Computed values

Crystal & Symmetry & Theory & Result & measured \\
\hline
Ac$_{2}$Zr$_{2}$O$_{7}$ & Fd$\bar{3}$m, #227 & r2SCAN shifted to the HSE06 gap & long-wavelength refractive index 2.01; high-frequency dielectric constant 4.05; refractive index n (λ = 589 nm) 2.05; Abbe number 41; photon energy hν at the 1 per micron onset of direct absorption 6.12 eV; computed absorption onset energy minus bandgap 0.38 eV & - \\
CuIrS$_{2}$ & P2$_{1}$/m, #11 & r2SCAN shifted to the HSE06 gap & long-wavelength refractive index 3.13; high-frequency dielectric constant 9.81; refractive index n (λ = 589 nm) 3.79; Δn(λ → ∞) 0.117; birefringence at 589 nm 0.249; photon energy hν at the 1 per micron onset of direct absorption 2.17 eV & - \\
KHfPS5 & C2/m & r2SCAN+rVV10 shifted to the HSE06 gap & long-wavelength refractive index 2.21; high-frequency dielectric constant 4.90; refractive index n (λ = 589 nm) 2.33; Δn(λ → ∞) 0.141; birefringence at 589 nm 0.190; Abbe number 13 & - \\
behierite (TaBO$_{4}$) & - & r2SCAN shifted to the HSE06 gap & long-wavelength refractive index 2.09; high-frequency dielectric constant 4.39; refractive index n (λ = 589 nm) 2.13; Δn(λ → ∞) 0.061; birefringence at 589 nm 0.059; Abbe number 40 & - \\
X2 phase Y$_{2}$SiO$_{5}$ & - & r2SCAN shifted to the HSE06 gap & long-wavelength refractive index 1.78; high-frequency dielectric constant 3.15; refractive index n (λ = 589 nm) 1.80; Δn(λ → ∞) 0.023; birefringence at 589 nm 0.025; Abbe number 57 & refractive index 1.8 (monoclinic C, single crystal), electronic permittivity 3.16 (greatest principal value, infrared generalized ellipsometry) \\
Tl$_{3}$Bi$_{2}$ScS$_{6}$ & C2/m, #12 & r2SCAN shifted to the HSE06 gap+SOC & long-wavelength refractive index 3.43; high-frequency dielectric constant 11.8; refractive index n (λ = 589 nm) 4.52; Δn(λ → ∞) 0.046; birefringence at 589 nm 0.125; photon energy hν at the 1 per micron onset of direct absorption 1.67 eV & - \\
MgH$_{4}$C$_{4}$O$_{6}$ & I222, #23 & r2SCAN shifted to the HSE06 gap & long-wavelength refractive index 1.61; high-frequency dielectric constant 2.60; refractive index n (λ = 589 nm) 1.63; Δn(λ → ∞) 0.138; birefringence at 589 nm 0.144; Abbe number 62 & - \\
Li2Ba2US5 & C2/m & r2SCAN shifted to the HSE06 gap & long-wavelength refractive index 2.19; high-frequency dielectric constant 4.81; refractive index n (λ = 589 nm) 2.33; Δn(λ → ∞) 0.159; birefringence at 589 nm 0.302; photon energy hν at the 1 per micron onset of direct absorption 2.42 eV & - \\
KPaUO$_{6}$ & Imma, #74 & r2SCAN shifted to the HSE06 gap+SOC & long-wavelength refractive index 1.88; high-frequency dielectric constant 3.53; refractive index n (λ = 589 nm) 1.93; Δn(λ → ∞) 0.005; birefringence at 589 nm 0.013; Abbe number 23 & - \\
C11H11IN2O2 & P-1 & r2SCAN+rVV10 shifted to the HSE06 gap & long-wavelength refractive index 1.94; high-frequency dielectric constant 3.76; refractive index n (λ = 589 nm) 2.12; Δn(λ → ∞) 0.744; birefringence at 589 nm 1.091; photon energy hν at the 1 per micron onset of direct absorption 2.74 eV & - \\
Rb$_{3}$Na$_{2}$PuF$_{9}$ & P$\bar{3}$m1, #164 & r2SCAN shifted to the HSE06 gap & long-wavelength refractive index 1.44; high-frequency dielectric constant 2.07; refractive index n (λ = 589 nm) 1.44; Δn(λ → ∞) 0.024; birefringence at 589 nm 0.026; Abbe number 82 & - \\
Ba$_{2}$Pb$_{2}$YCu$_{3}$O$_{8}$ & P222$_{1}$, #17 & r2SCAN shifted to the HSE06 gap & long-wavelength refractive index 2.37; high-frequency dielectric constant 5.63; refractive index n (λ = 589 nm) 2.65; Δn(λ → ∞) 0.187; birefringence at 589 nm 0.265; photon energy hν at the 1 per micron onset of direct absorption 2.07 eV & - \\
Rb$_{3}$Tm$_{2}$ScTe$_{6}$ & C2/m, #12 & r2SCAN+rVV10 shifted to the HSE06 gap & long-wavelength refractive index 2.48; high-frequency dielectric constant 6.16; refractive index n (λ = 589 nm) 2.77; Δn(λ → ∞) 0.163; birefringence at 589 nm 0.300; photon energy hν at the 1 per micron onset of direct absorption 2.62 eV & - \\
CsNbF6 & R-3 & r2SCAN shifted to the HSE06 gap & long-wavelength refractive index 1.53; high-frequency dielectric constant 2.33; refractive index n (λ = 589 nm) 1.54; Δn(λ → ∞) 0.013; birefringence at 589 nm 0.013; Abbe number 59 & - \\
Cs3Pb2P7O21 & P-1 & r2SCAN shifted to the HSE06 gap & long-wavelength refractive index 1.65; high-frequency dielectric constant 2.72; refractive index n (λ = 589 nm) 1.67; Δn(λ → ∞) 0.014; birefringence at 589 nm 0.015; Abbe number 54 & - \\
Fe$_{2}$P$_{2}$O$_{7}$·2H$_{2}$O & P2$_{1}$/c, #14 & r2SCAN+U shifted to the HSE06 gap & long-wavelength refractive index 1.65; high-frequency dielectric constant 2.73; refractive index n (λ = 589 nm) 1.67; Δn(λ → ∞) 0.016; birefringence at 589 nm 0.016; Abbe number 60 & - \\
RbNaCeCl$_{6}$ & P$\bar{3}$1c, #163 & r2SCAN+rVV10 shifted to the HSE06 gap & long-wavelength refractive index 1.69; high-frequency dielectric constant 2.86; refractive index n (λ = 589 nm) 1.75; Δn(λ → ∞) 0.009; birefringence at 589 nm 0.012; Abbe number 14 & - \\
CaHf$_{2}$TeO$_{8}$ & Cmmm, #65 & r2SCAN shifted to the HSE06 gap & long-wavelength refractive index 1.94; high-frequency dielectric constant 3.75; refractive index n (λ = 589 nm) 1.97; Δn(λ → ∞) 0.092; birefringence at 589 nm 0.095; Abbe number 43 & - \\
Mg$_{2}$InMoO$_{6}$ & P1, #1 & r2SCAN+U shifted to the HSE06 gap & long-wavelength refractive index 2.16; high-frequency dielectric constant 4.68; refractive index n (λ = 589 nm) 2.17; Δn(λ → ∞) 0.092; birefringence at 589 nm 0.146; photon energy hν at the 1 per micron onset of direct absorption 1.89 eV & - \\
Al$_{2}$SnO$_{4}$F$_{2}$ & Pnma, #62 & r2SCAN shifted to the HSE06 gap & long-wavelength refractive index 1.67; high-frequency dielectric constant 2.79; refractive index n (λ = 589 nm) 1.69; Δn(λ → ∞) 0.020; birefringence at 589 nm 0.024; Abbe number 50 & - \\
C11H10BrNO2 & P21 & r2SCAN+rVV10 shifted to the HSE06 gap & long-wavelength refractive index 1.80; high-frequency dielectric constant 3.23; refractive index n (λ = 589 nm) 1.85; Δn(λ → ∞) 0.319; birefringence at 589 nm 0.358; Abbe number 21 & - \\
C17H8F3N5 & P-1 & r2SCAN+rVV10 shifted to the HSE06 gap & long-wavelength refractive index 2.15; high-frequency dielectric constant 4.63; Δn(λ → ∞) 0.987; birefringence at 589 nm 1.734; photon energy hν at the 1 per micron onset of direct absorption 1.53 eV; computed absorption onset energy minus bandgap 0.00 eV & - \\
C$_{13}$H$_{18}$BrNO & P2$_{1}$, #4 & r2SCAN+rVV10 shifted to the HSE06 gap & long-wavelength refractive index 1.69; high-frequency dielectric constant 2.87; refractive index n (λ = 589 nm) 1.72; Δn(λ → ∞) 0.129; birefringence at 589 nm 0.144; Abbe number 35 & - \\
dittmarite-type KMgPO$_{4}$·H$_{2}$O & - & r2SCAN shifted to the HSE06 gap & long-wavelength refractive index 1.56; high-frequency dielectric constant 2.42; refractive index n (λ = 589 nm) 1.57; Δn(λ → ∞) 0.017; birefringence at 589 nm 0.017; Abbe number 85 & - \\